Compound & Space group & System & Theory & Remark & Computed band gap [eV] & lab value \\
\hline
CuAgZnSiSe4 & I-4 & - & r2SCAN & - & 0.72 & - \\
orthorhombic ScInZr2N4 & Cmmm & - & rMS-RPBEl & - & 0.00 & - \\
rhombohedral AgAuSn & R-3m & - & BEEF-vdW & - & 0.00 & - \\
hexagonal Ge3PbC4 & P-6m2 & - & GFN1-xTB (tight binding) & doubtful: it relaxed to a cell whose proportions differ from the given one's by over 8% & 0.85 & - \\
orthorhombic Cs4H3Br & Pmmm & - & HISS+SOC & - & 3.85 & - \\
CsPtO6I & P312 & - & evGW@r2SCAN & - & 5.02 & - \\
ZrIn2Ga & P4/mmm & - & PBEsol & - & 0.00 & - \\
triclinic ScBi2SbS6 & P1 & under uniaxial strain of +1.2% in the [001] direction & DD-RSH-CAM & - & 2.47 & - \\
orthorhombic MgNiO2 & Pmmm & -4.5% strain along the [001] axis, no transverse cell relaxation & HSE06 & - & 4.68 & - \\
orthorhombic HfZrC & Pmn21 & - & HSE03 & - & 0.00 & - \\
monoclinic CdZn5S4Te2 & Cm & - & LDA & - & 0.60 & - \\
monoclinic BaCa3Zn4Ge4 & C2/m & under uniaxial strain of -0.8% in the [001] direction & r2SCAN & - & 0.00 & - \\
cubic pyrochlore Ca2Ta2O7 & - & P = 2.5 GPa & PBEsol & - & 2.41 & - \\
monoclinic ordered Al2Se1.5S1.5 & Cm & under uniaxial strain of +0.5% in the [001] direction & evGW0@PBEsol & - & 2.51 & - \\
trigonal SnPtS4 & P-3m1 & P = 1 GPa & r2SCAN+D3(BJ) & - & 0.98 & - \\
ZnCd2Se3 & P3m1 & -1% uniaxial strain along [0001] & PBEsol+U & - & 0.63 & unstrained ZnCd2Se3 (alloy, P63mc): band gap = 1.99 eV (295 K, photoluminescence) \\
orthorhombic Ag4Al3 & Immm & +2% biaxial (001) strain at constant perpendicular cell length & r2SCAN+SOC & - & 0.00 & - \\
orthorhombic Al2O3 & Pnma & - & B3LYP+SOC & - & 5.73 & Al2O3 (phase not stated): band gap = 9.0 eV \\
hexagonal YHI2 & P63/mmc & - & optB88-vdW & - & 2.77 & - \\
orthorhombic Sr2Ag & Pnnm & P = 4 GPa & OFR2 & - & 0.00 & - \\
tetragonal MgSe & P42/mnm & - & r2SCAN & - & 3.29 & MgSe (zinc blende, F-43m): band gap = 4.05 eV (300 K) \\
rhombohedral ZnPbPAs & R3m & keeping the ZnSnPAs lattice & v2-sregTM & - & 0.00 & - \\
cubic LiCdIrH6 & F-43m & - & BLYP+D3(BJ)+SOC & - & 3.41 & - \\
tetragonal BaAuNiAs2 & I-4m2 & - & AM05 & - & 0.00 & - \\
CaGe2AsP & P2/m & - & rVV10 & - & 0.00 & - \\
tetragonal V2Co3 & I4/mmm & P = 8 GPa & PBEsol+SOC & - & 0.00 & - \\
trigonal Pb2GeSSe5 & P3m1 & keeping the Sn2GeSSe5 lattice & HSE06 & - & 0.00 & - \\
tetragonal ordered Zr2Ge0.5Si0.5 & I422 & biaxially strained by -3% in the (100) plane & HSE06 & - & 0.00 & - \\
orthorhombic B3NP2 & Imm2 & under uniaxial strain of +3.6% in the [001] direction & GFN1-xTB (tight binding) & - & 1.83 & - \\
tetragonal RhNi2Mg3 & P4/mmm & - & MS-B86bl & - & 0.00 & - \\
tetragonal ordered Mg0.75Cd0.25Te & P-4m2 & - & HSE06 & - & 2.71 & Mg0.75Cd0.25Te (alloy, F-43m): band gap = 2.8 eV (film) \\
trigonal Ti2CN4 & P-3m1 & keeping the Hf2CN4 lattice & GW (G₀W₀@r2SCAN) & - & 1.75 & - \\